DFT results

When the (100) surface plane of orthorhombic AuGa intermetallic (Pnma) is calculated with DFT (LDA), the surface energy γ is 1.13 J/m2. We ran DFT-r2SCAN on cubic Sc4Sn3 intermetallic (I-43d) and found that its atomic volume is 23.9 Å³/atom. We ran DFT-r2SCAN on alpha-RbN3 and found that its atomic volume is 18.6 Å³/atom. When the (041) surface of Ti2NbSi (Cmcm) is calculated with DFT-r2SCAN, the surface energy γ is 2.41 J/m2. When trigonal Sr5Nb4O15 (strontium niobium oxide) (P-3c1) is calculated with DFT-r2SCAN, the crystallographic density Dx is 5.45 g/cm^3, the ΔE vs. competing phases is -20 meV atom⁻¹ and the atomisation energy per atom is 6.44 eV per atom. Experimentally, Sr5Nb4O15 (phase not stated) has a density of 5.49 g/cm³ (from XRD lattice parameters). When orthorhombic Al2SnO4 (aluminum tin oxide) (Ama2) is calculated with derived from the RPA on the volume (on r2SCAN's orbitals), the RPA mass density is 3.98 g/cm^3. We ran diffusion Monte Carlo on cohesion (with LDA's fixed nodes) on rhombohedral Ba2 C6 Mg1 N6 O6 (R-3) and found that its cohesive energy E_coh from diffusion quantum Monte Carlo is 5.87 eV per atom. When monoclinic Zn3Ni2Mn4O12 (zinc nickel manganese oxide) (C2/c) is calculated with r2SCAN+U, the atomic volume is 10.3 Å³/atom. We ran r2SCAN+U on calcite-type VBO3 and found that its K0 is 204 GPa. When beta-Al2TiO5 (Cmcm) is calculated with DFT-r2SCAN, the K0 is 203 GPa. We ran DFT-HSE06 on cubic ZrV2O7 (zirconium vanadium oxide) (Pa-3) and found that its formation enthalpy is -2.80 eV per atom. When 6H hexagonal perovskite Ba3Cr2MoO9 is calculated with r2SCAN, Reuss's bound at 300 K, the r2SCAN-calculated K_Reuss at room temperature is 133.2 GPa. We ran r2SCAN+rVV10 on the (021) surface plane of monoclinic B1 H3 Li1 (P2_1/c) and found that its surface energy γ is 0.32 J/m2. When tetragonal Fe8Pt intermetallic (I4/mmm) is calculated with r2SCAN+DMFT at 600 K with a fixed double counting, paramagnetic, the band gap of the paramagnetic state from DMFT is 0.0 eV, the maximum root-mean-square z component of the instantaneous local moment in DMFT is 2.47 Bohr magnetons and the DMFT long-time local moment along one axis in the paramagnetic state, maximum over sites is 2.02 Bohr magnetons. We ran DFT-r2SCAN on orthorhombic La3Al2Ge2 (lanthanum aluminum germanide) (Immm) and found that its crystallographic density Dx is 5.57 g/cm^3, its ΔE vs. competing phases is -4 meV atom⁻¹, its atomisation energy per atom is 4.63 eV per atom and its DOS(EF) is 0.39 per eV per atom. When Re2Ir3Al (Cmmm) is calculated with DFT-r2SCAN, the atomic volume is 14.4 Å³/atom. When tetragonal K2TaCl6 (potassium tantalum chloride) (I4/mmm) is calculated with DFT-r2SCAN, the formation enthalpy is -1.89 eV per atom. Measurements on K2TaCl6 (phase not stated) find a formation enthalpy of -1648 kJ/mol (single crystal, 298 K). When cubic C1 N7 Ti8 (Fm-3m) is calculated with derived from a Pourbaix diagram (r2SCAN, with tabulated energies of ions and oxides), the max. ΔG_pbx per N atom (pH 1, −0.5 to 0 V) is 2.771 eV. We ran r2SCAN+rVV10 on the (102) surface plane of kesterite Cu2ZnSiTe4 and found that its surface energy γ is 0.57 J/m2. When orthorhombic Ag2NiCl4 (silver nickel chloride) (Imma) is calculated with DFT-HSE06, the maximum local moment m_max is 1.70 Bohr magnetons, the magnetization is 0.00 T and the FM stabilisation energy against the most favourable competing order is -2 meV per magnetic atom. We ran r2SCAN+rVV10 on Cs2LiVO4 (Cmc21) and found that its formation enthalpy is -2.50 eV per atom. When the (20-1) surface plane of thortveitite-type Sc2Ge2O7 is calculated with DFT-r2SCAN, the surface energy γ is 1.10 J/m2. When orthorhombic LiCoCrO4 (lithium cobalt chromium oxide) (Imma) is calculated with r2SCAN+U, the maximum local moment m_max is 2.35 Bohr magnetons, the magnetization is 0.00 T and the FM stabilisation energy against the most favourable competing order is -3 meV per magnetic atom. When trigonal GdCuBr (gadolinium copper bromide) (P-3m1) is calculated with r2SCAN+rVV10, the atomic volume is 25.0 Å³/atom. When orthorhombic In2TiO5 (indium titanium oxide) (Pnma) is calculated with DFT-r2SCAN, the G is 81 GPa and the Young's modulus E is 213 GPa. When rock-salt ScSb is calculated with DFT-PBEsol, the atomic volume is 24.4 Å³/atom. Experiment gives it a volume of 25.05 Å³/atom (diffraction). We ran DFT-r2SCAN on L12 MnNi3 (Pm-3m) and found that its magnetic moment is 1.39 μB per atom. Experiment gives MnNi3 (Pm-3m) a saturation moment per atom of 1.1 μB (Cu3Au type, 0 K, ordered state). We ran DFT-r2SCAN on the (331) surface plane of cubic Sr2Rh intermetallic (Fm-3m) and found that its surface energy γ is 0.52 J/m2. When orthorhombic ZrFeSi (zirconium iron silicide) (Pnma) (ISPIN = 1) is calculated with DFT-r2SCAN, the formation enthalpy is -0.63 eV per atom. When monoclinic As2 Ba1 P1 (C2) is calculated with r2SCAN+rVV10, the atomic volume is 26.8 Å³/atom. We ran DFT-r2SCAN on triclinic Cu3Nb2O8 (copper niobium oxide) (P-1) and found that its atomic volume is 11.5 Å³/atom. When tetragonal SrGa4 intermetallic (I4/mmm) is calculated with DFT-r2SCAN, the formation enthalpy is -0.48 eV per atom.